Compound; Symmetry; Case; Functional; Remark; Result; experiment
Pb2ZrTiO6; P4mm; -; DFT-PBE; -; hole mass (harmonic mean over directions) 0.541 m_e; -
ordered MoSe1.5Te0.5; P3m1; +1.5% [0001] uniaxial strain, lateral dimensions fixed; DFT (LDA); -; calculated band gap 0.59 eV; MoSe1.5Te0.5 (alloy, P63/mmc): optical gap = 1.42 eV (1 layer, photoluminescence peak)
3R-MoSSe; R3m; -3% biaxial strain in the (0001) plane; r2SCAN+D3(BJ); -; volume 18.2 Å³/atom; -
PtPdGa2; P4/mmm; at the lattice parameters of PtNiGa2; DFT-PBEsol; -; "mean distance to the nearest neighbour 2.584 Å; mean distance from the Pd site to its 8 nearest neighbours 2.578 Å"; -
Cr3Si; Pm-3n; -1.2% biaxial strain in the (111) plane; DFT-PBE; -; "lattice constant a 4.493 Å; density 6.743 g/cm³; mean distance to the nearest neighbour 2.310 Å; shortest distance from Cr to its first shell of neighbours 2.246 Å; longest distance from Cr to its first shell of neighbours 2.784 Å; strain normal to the (111) plane 0.848 %"; unstrained Cr3Si (cubic, Pm-3n): a = 4.558 Å, density = 6.4 g/cm³ (298 K)
ordered W0.5Mo0.5Si2; Cmmm; -1.5% equibiaxial strain in (100); DFT (LDA); -; volume 12.8 Å³/atom; -
Li2MgMn3O8; R-3m; -; DFT-HSE06; -; calculated band gap 3.42 eV; -
AlTa; P3m1; -; DFT-r2SCAN; -; "density 10.02 g/cm³; mean distance to the nearest neighbour 2.851 Å; lattice constant a 2.905 Å; lattice constant c 14.15 Å; mean distance from the Ta site to its 12 nearest neighbours 2.917 Å"; -
C15 Laves phase BaPd2; -; -; DFT-PBEsol; -; bulk modulus 90 GPa; -
ZrSeTe; -; 2D slab, at the lattice parameters of MoSeTe; DFT-PBE; -; "mean distance to the nearest neighbour 2.737 Å; height between the outermost atoms 3.912 Å; mean distance from the Zr site to its 6 nearest neighbours 2.791 Å"; -
BaCu2SnSe4 (BCTSe); Ama2; -2% equibiaxial strain in (001); HSEsol; -; calculated band gap 1.35 eV; unstrained BaCu2SnSe4 (orthorhombic, Ama2): band gap = 1.72 eV
ordered Hf0.5Zr0.5S2; P2/m; -; r2SCAN+rVV10; -; calculated band gap 1.02 eV; -
Sn3Si3C4Ge2; P3m1; -; DFT (LDA); doubtful: it includes the strain energy of another functional's geometry; energy of formation 0.45 eV/atom; -
Mg3PAs; Pmm2; +3% (001) biaxial strain, out-of-plane dimension fixed; DFT-PBEsol; -; "mean distance to the nearest neighbour 2.654 Å; shortest distance from P to its first shell of neighbours 2.627 Å; longest distance from P to its first shell of neighbours 2.704 Å"; -
B2 RuZr; -; -; PET-OMAD-S (machine-learned potential); -; energy of formation -0.65 eV/atom; formation enthalpy = -150 kJ/mol, or -0.79 eV/atom (calorimetry)
Pb2HfSnO6; Pmm2; at the lattice parameters of Pb2TiSnO6; DFT-PBE; -; "mean distance to the nearest neighbour 2.114 Å; mean distance from the Hf site to its 5 nearest neighbours 2.029 Å"; -